Computed values

As measured, Ti3Al (P63/mmc) has a bulk modulus of 113 GPa. r2SCAN predicts that D019 trititanium aluminide has a K_0 of 121 GPa. r2SCAN+rVV10 gives SrGeO2 in Pmmn a K_0 of 45 GPa.